First-principles data

Formula; Symmetry; System; experiment; Theory; Remark; Result
WMoSe2Te2; P3m1; -0.5% biaxial strain in the (0001) plane; -; PBE+D3(BJ); -; calculated smallest direct gap 1.236 eV
trigonal TaZrC; P3m1; -; -; r²SCAN; -; volume per atom 15.3 Å3/atom
tetragonal Hf2ZrSiO8; I-4m2; -; -; GGA-PBEsol; -; electron band mass 0.57 mₑ
tetragonal Y2BiO2; I4/mmm; +1.5% (001) biaxial strain; -; GGA-PBE; -; "energy relative to the unstrained structure 4.779 meV per atom; average in-plane normal stress (+ tensile, − compressive) 2.542 GPa"
PbSn4Se5; I4/mmm; +0.75% uniaxial strain along [100]; -; vdW-DF-C09; -; "energy relative to the unstrained structure 0.220 meV per atom; axial stress under uniaxial loading (tensile positive) 0.420 GPa"
rhombohedral LaYAl2O6; R32; -1.5% (0001) biaxial strain, out-of-plane dimension fixed; -; DFT-LDA; -; electron band mass 1.19 mₑ
A7 Sb; -; -; -; r²SCAN; doubtful; electronic DOS in a window of about ±0.2 eV centered on the Fermi energy 0.052 states/eV per atom
orthorhombic CaGa; Cmcm; in the CaSi lattice; -; DFT-LDA; -; electronic DOS in a window of about ±0.2 eV centered on the Fermi energy 0.728 states/eV per atom
trigonal TaNb2C3; P-3m1; in the TaNb2N3 lattice; -; GGA-PBE; -; "nearest-neighbor distance averaged over all atoms 2.205 Å; ⟨dNN⟩ (C site, 6-fold coordination) 2.211 Å"
hcp Co; P6_3/mmc; +1.6% (0001) biaxial strain; unstrained Co (P63/mmc): ordered moment 1.71 μB (powder, for Co); GGA-PBEsol; -; "electronic DOS in a window of about ±0.2 eV centered on the Fermi energy 0.829 states/eV per atom; spin polarisation in the vicinity of the Fermi level -63.16 %; maximum local spin moment 1.683 μ_B; average in-plane normal stress (+ tensile, − compressive) 7.761 GPa"
trigonal ordered PbGe0.5Sn0.5; P3m1; at p = 1 GPa; -; GGA-PBE; -; calculated Eg 0.00 eV
trigonal Pb6Se5Te; P3m1; -; -; GGA-PBE; doubtful; "relative permittivity εr (electronic contribution, averaged over directions) 11.64; n∞ (orientational average) 3.412"
monoclinic In2Ge2O7; -; +1.2% [001] uniaxial strain; unstrained In2Ge2O7 (C2/m): volume 12.54 Å³/atom (diffraction); GGA-PBEsol; -; volume per atom 13.1 Å3/atom
hexagonal MnTe; P6_3/mmc; -; -; TPSS; not the ground state; total magnetic moment per atom 1.95 μB per atom
orthorhombic MgZn2O3; Cmc2_1; Cmc21-type order, 33% pairs of dissimilar atoms; -; rigid-ion Morse (force field); -; volume per atom 11.8 Å3/atom
Sn4S3Se5; P3m1; on the lattice of Mo4S3Se5; -; r2SCAN+rVV10; doubtful; electronic DOS in a window of about ±0.4 eV centered on the Fermi energy 0.512 states/eV per atom